{"formula": "rock-salt CaTe", "sg": "Fm-3m", "xc": "HSEsol", "theoretical minimum vertical gap between the valence and conduction bands [eV]": 3.43, "theoretical Eg (with SOC) [eV]": 1.87, "volumetric mass density [g cm⁻³]": 4.41, "energy relative to competing phases [meV atom⁻¹]": -952, "experimental value": "optical gap = 4.1 eV, density = 4.33 g/cm³ (B1)"}
{"formula": "Cd2SeS", "sg": "Pmc21", "xc": "r2SCAN", "shear modulus μ [GPa]": 16, "modulus of elasticity [GPa]": 43}
{"formula": "LiBO", "sg": "Pnma", "xc": "PBE", "net spin moment [μ_B/atom]": 0.00}
{"formula": "CuBiF₆", "sg": "P1̄", "xc": "r2SCAN", "largest local moment [μ_B]": 1.18, "magnetic polarization J [T]": 0.00, "energy change from FM to the most stable non-FM ordering [meV per magnetic atom]": -40.9}
{"formula": "IrMg₂H₅", "sg": "Cmcm", "xc": "r2SCAN+rVV10", "net spin moment [μ_B/atom]": 0.00}
{"formula": "Ca₂SiO₄", "sg": "Fddd", "xc": "r2SCAN", "heat of formation [eV per atom]": -3.31, "experimental value": "Ca2SiO4 (β, P21/c): formation enthalpy = -2307.5 kJ/mol, or -3.4165 eV/atom"}
{"formula": "PdNa₂As₂", "sg": "P2₁/c", "xc": "r2SCAN+rVV10", "heat of formation [eV per atom]": -0.55}
{"formula": "CdMnOF2", "sg": "Cc", "xc": "r2SCAN+U", "theoretical band-gap energy [eV]": 1.30}
{"formula": "RbICl4", "sg": "I4/mcm", "xc": "DD-r2SCANH with spin-orbit coupling", "excess of the smallest direct bandgap over the fundamental bandgap at the DD-r2SCANH level [eV]": 0.00}
{"formula": "LuO₂H₂Cl", "sg": "P2₁/m", "xc": "PBE", "net spin moment [μ_B/atom]": 0.00}
{"formula": "La₃Rb₂AsS₄", "sg": "R3̄m", "case": "gap: HSE06, wavelength: 589, thickness: 500", "xc": "an independent-particle absorption spectrum (r2SCAN+rVV10, shifted to HSE06's gap)", "theoretical absorption onset relative to the band gap [eV]": 0.40, "polarization anisotropy of the absorption onset [eV]": 0.26, "abs. coeff. (589 nm) [per μm]": 8.45, "maximum theoretical power conversion efficiency (PCE) of a solar absorber layer 500 nm thick [%]": 16.3, "refractive index n (λ = 589 nm)": 3.13, "birefringence at 589 nm": 0.785}
{"formula": "AlCu₂", "sg": "R3m", "xc": "r2SCAN+D4", "volumetric mass density [g cm⁻³]": 6.85, "energy relative to competing phases [meV atom⁻¹]": 146, "DOS at EF [per eV per atom]": 0.29}
{"formula": "VCsF₃", "sg": "Pm3̄m", "xc": "r2SCAN", "net spin moment [μ_B/atom]": 0.00}
{"formula": "LiTi2C", "sg": "P63/mmc", "xc": "r2SCAN", "heat of formation [eV per atom]": -0.42}
{"formula": "RuMgB", "sg": "Fddd", "xc": "r2SCAN", "B p partial density of states at the Fermi level [per eV per atom of any kind]": 0.042}
{"formula": "CoF₄", "sg": "Cmce", "xc": "r2SCAN+U", "net spin moment [μ_B/atom]": 0.00}
{"formula": "Ti6IrGe", "sg": "Pm-3", "xc": "r2SCAN", "heat of formation [eV per atom]": -0.53}
{"formula": "V₃TlO₈", "sg": "P2₁/m", "xc": "r2SCAN", "net spin moment [μ_B/atom]": 0.00}
{"formula": "LiAlSe2", "sg": "I-42d", "xc": "HSE06", "volume [Å3/atom]": 23.3}
{"formula": "RhCu₂LiCl₆", "sg": "C2", "xc": "HSE06", "theoretical minimum vertical gap between the valence and conduction bands [eV]": 2.55}
{"formula": "FeZnO₃", "sg": "R3", "xc": "r2SCAN+U", "volume [Å3/atom]": 9.8}
{"formula": "ZnAg₂Te₂", "sg": "P4₂/nmc", "xc": "r2SCAN", "theoretical band-gap energy [eV]": 0.00}
{"formula": "Sc₃EuO₅", "sg": "Cmcm", "xc": "r2SCAN", "volume [Å3/atom]": 12.2}
{"formula": "Be₂LiRb₃F₈", "sg": "P3̄m1", "case": "gap: HSE06", "xc": "the Bethe-Salpeter equation (on r2SCAN's bands)", "Bethe-Salpeter binding energy Eb of the first singlet exciton [eV]": 1.966, "energy offset ΔE of the lowest optically bright exciton from the lowest singlet state [meV]": 0.000, "total oscillator strength of the first bright excitonic transition [per nm³]": 1.34, "oscillator strength of the first bright exciton along its strongest polarization direction [per nm³]": 2.0, "E(S1) − E(T1) [meV]": 228.7}